Calculated properties

anatase TiO2 [I41/amd] / r2SCAN+U / mass per unit volume 3.86 g/cm^3 / ΔE vs. competing phases -151 meV per atom [experimental value: density 3830 kg/m³, or 3.83 g/cm³ (anatase)]
SrPt4As6 [C2/c] / r2SCAN+rVV10 / shear modulus G 62 GPa / Young's modulus 160 GPa
Tb2NiIr [P21/m] / r2SCAN / V/N 20.7 Å^3/atom
Ca2Pd4Al3 [Cmce] / r2SCAN / mass per unit volume 6.01 g/cm^3 / ΔE vs. competing phases 10 meV per atom / E_coh 4.32 eV per atom / DOS(EF) 0.39 per eV per atom
BaZnIn3(112) surface [I4mm] / r2SCAN / Ead (intact NH3, r2SCAN) -0.64 eV
UFeIr2(112) surface [P4/mmm] / r2SCAN / electron work function 3.59 eV
MgFe3Cr8O16(110) surface [P-4m2] / r2SCAN / ionization energy 3.53 eV
ordered MoTe1.5Se0.5 [P21/m] / G0W0 with the Wannier-Mott model (from r2SCAN) (remark: estimated for the indirect exciton, with the direct one at 1.13 eV, and with the binding by the Wannier-Mott model) / calculated optical band gap (G0W0-BSE) 0.94 eV
Ta7Cr [R-3m] / r2SCAN, Reuss's bound at 300 K / bulk modulus (Reuss bound) at 300 K calculated with r²SCAN 180.6 GPa
monoclinic Cu2SiS3 [Cc], Al on Si's site / the study of a defect (r2SCAN, against HSE06's band edges) / ΔEf of the defect at midgap under optimal growth conditions for its formation -0.02 eV
Ta2Mo3Si(0001) surface [P63/mmc] / r2SCAN+rVV10 / surface energy per unit area 3.27 J/m²
TbDy2Pd(031) surface [Pnma] / PBEsol / electron work function 3.39 eV
Cu2Nb8O21 [C2/m] / r2SCAN / elongation ratio of the Wulff shape 1.2 / flatness of the equilibrium crystal habit 1.311 / area fraction of the dominant facet family in the Wulff shape 22 % / mean surface energy of the equilibrium morphology 0.97 J/m² / formation energy of a 5 nm nanoparticle -2.560 eV per atom
double perovskite La2NiIrO6 / r2SCAN+U / free energy of adsorption ΔG_ads of OH -0.66 eV / OER overpotential 1.07 V / ΔG_O* − ΔG_OH* 1.67 eV / absolute deviation of ΔG_O − ΔG_OH from 1.6 eV 0.07 eV
Zn2Sn2As3N [C2], lithium in an interstitial position (Li_i) / r2SCAN / binding energy Eb of one inserted Li atom 0.28 eV / insertion voltage V_ins (one Li atom added) 0.28 V / partial atomic volume of a single added Li atom 11.6 Å^3 / total magnetic moment of the cell with one extra Li atom relative to the pristine cell 0.00 μ_B
SrMg8Zn15S24 [P1], (11-1) surface / r2SCAN / surface energy per unit area 0.49 J/m²
BaTi6O13 [P-1], interstitial Ag / r2SCAN (remark: may include the filling of a band) / binding energy Eb of one inserted Ag atom -3.98 eV
Cs2AgBiBr6 [Fm-3m] / r2SCAN / energy separation to the next band at the valence band maximum 0.67 eV
Gd3Au2In3(11-21) surface [P-62m] / r2SCAN (remark: on the In side of (11−21), O next to Gd, H to Au and Gd) / kinetic barrier to dissociation of surface-bound H2O with the r2SCAN meta-GGA 0.37 eV / r2SCAN saddle-point energy for H2O dissociation -0.534 eV
SrPrCuSe3(100) surface [Pnma] / r2SCAN / surface energy per unit area 0.59 J/m²
MnCo7 [Fm-3m], neutral Mn vacancy, Mn-rich / r2SCAN / energy of formation 1.98 eV
SmNbO4 [C2/c] / r2SCAN / static dielectric constant ε0 20.0 [experimental value: static permittivity 17.3 (polycrystal, 95.6% dense, Hakki-Coleman microwave resonator)]
GdZn3 [Pnma], (010) surface / r2SCAN / surface energy per unit area 1.18 J/m²
K16Na16HfO3(TeO3)15 [P3] / r2SCAN / V/N 17.6 Å^3/atom
BaAu(001) surface [Pnma] / r2SCAN / Ead (intact N2, r2SCAN) -0.25 eV
Li2Cd2O3 [C2/m] / HSE06 / calculated min. direct gap 1.82 eV
PmNiGa3 [I4mm] / r2SCAN / B0 98 GPa
eulytite (Bi4Si3O12) / an optimally tuned hybrid (PBE-based) / tuned SR EXX fraction 27.6 % / Wannier function spread (tuning orbital) 0.99 Å²
CuTaO3 [C2/m] / HSE06 / calculated min. direct gap 2.92 eV / calculated electronic band gap Eg with SOC included 2.85 eV [experimental value: CuTaO3 (R-3c): band gap 2.23 eV (powder, diffuse reflectance)]
Cu4Ge [I4/m], pair: Cu Ge / PET-MAD, in a cluster expansion on structures that the potential relaxed and DFT didn't / E_ord (MLIP-CE) 36 meV per atom
MgB7 [Imma], carbon in an interstitial position (C_i) / the study of a defect (r2SCAN, against HSE06's band edges) / ΔEf of the defect at midgap under optimal growth conditions for its formation 3.98 eV / ΔEf of the interstitial (EF at mid-gap, μ of the pure element) 3.50 eV
Sc2SeS2 [Fddd] / r2SCAN / total magnetic moment per atom 0.00 μB/atom